Computed values

## tetragonal NiCo2Mo (space group P4/mmm)
PBEsol results
volume: 11.2 Å³ per atom

## BeCu2GeTe4 (space group I-4)
TASK results
hole mass (harmonic mean over directions): 0.234 m_e

## tetragonal ZnAuRhTa (space group I-4m2)
r2SCAN results
volume: 15.4 Å³ per atom

## orthorhombic Al5As3Se3 (space group Pmm2)
mBJ results
calculated smallest direct gap: 1.960 eV

## orthorhombic In3AlRh2Au2Fe4Hf4 (space group Fmm2)
HSE06 results
remark: doubtful
formation energy: -0.45 eV per atom

## monoclinic GaMgSiN3 (space group Cc)
r2SCAN results
onset of strong absorption (10 per μm): 5.402 eV
reflectance at 589 nm: 13.27 %
refractive index at 589 nm: 2.146
extinction coefficient at 589 nm: 0.000
refractive index at 193 nm: 2.857
extinction coefficient at 193 nm: 0.740

## cubic HgBe3Te4 (space group P-43m)
HLE17 results
electron effective mass: 0.18 electron masses

## dry ice (carbon dioxide), under 2 GPa
LDA results
volume: 11.2 Å³ per atom
experimental value: CO2 (Pa-3) at ambient pressure: volume 14.82 Å³/atom (150 K, diffraction)

## monoclinic VTiCs4F10 (space group C2/m), in the Rb4TiVF10 lattice
N12 results
largest spin moment on one atom: 2.060 μB

## monoclinic stannic oxide (space group C2/m), in the PbO2 lattice
evGW0@PBEsol results
calculated band gap: 1.31 eV
experimental value: unstrained SnO2 (rutile, P42/mnm): band gap 3.7 eV

## orthorhombic Mn6CrV5 (space group Immm)
LDA results
density of states within about 0.4 eV of the Fermi level: 0.768 states/eV per atom

## tetragonal GaIr2Fe4Ge (space group P-4m2)
r2SCAN results
elastic constant C13: 191.5 GPa
elastic constant C33: 223.7 GPa
elastic constant C44: 121.1 GPa
largest spin moment on one atom: 3.001 μB
Poisson's ratio (Hill average): 0.370
longitudinal speed of sound in a polycrystal: 4.817 km/s